Simulation summary

* MgCu$_3$(11$\bar{2}$0) (space group R$\bar{3}$m), 8.1 Å film: revPBE work function Φ 3.21 eV
* SnGeO$_4$(1 0 0) (space group Cmmm), 6.5 Å film: DFT-HSE06 calculated min. direct gap 2.678 eV
* ZnSiO$_3$ (space group Cm), neutral Si$_{\mathrm{Zn}}$ center (site 2 of 2), 30-atom cell: DFT-PBEsol average displacement of first-nearest-neighbor atoms away from the defect site -0.139 angstrom, maximum host-atom displacement 1.092 angstrom
* Ba2LaSbO6 (space group C2/m), (010) surface, 9.1 Å film: PBE0@PBE calculated min. direct gap 4.316 eV
* Sn$_5$SiGe$_6$ (space group P3m1): MACE-MPA-0 (machine-learned potential) bulk modulus B$_0$ 52 GPa
* HfTi$_2$N$_3$(1 1 0) (space group I4/mmm), 4.3 Å film: DFT-PBEsol electronic density of states near the Fermi level (within about 0.2 eV) 0.510 states/eV per atom
* Hf$_3$Zr$_3$N$_4$O$_6$ (space group Cm), vanadium substitutional on hafnium (site 3 of 3), 11.1% V: DFT (LDA) calculated HOMO-LUMO energy gap ΔE$_{HL}$ 0.121 eV
* Ge$_7$Sn$_2$Si (space group Imm2): DFT-PBEsol mean interatomic distance between tin and its 4 nearest neighbouring atoms 2.609 angstrom
* AlAs(1 1 0), 8.1 Å film: DFT-PBEsol ionisation energy 5.43 eV; vs experiment: AlAs (F-43m): ionisation energy = 6 eV
* D019 YAl$_3$(0001), 9.1 Å film: PET-MAD-S 1.6 (machine-learned potential) specific surface energy 1.25 J/m^2
* β-GaAlO$_3$(1 0 0) (space group C2/m), 17.7 Å film: DFT-PBEsol ionisation energy 6.92 eV
* β-Y$_2$Si$_2$O$_7$: DFT-PBEsol density 4.034 g/cm³, ⟨d$_{NN}$⟩ 1.744 angstrom, a-axis length 6.855 angstrom, b-axis lattice constant 8.965 angstrom, lattice parameter c 4.736 angstrom, interaxial angle β in the conventional cell 101.8 degrees; vs experiment: density = 4.02 g/cm³ (β, theoretical (X-ray) density), a = 6.873, b = 8.97, c = 4.718 Å (298 K, on the paper's own axes)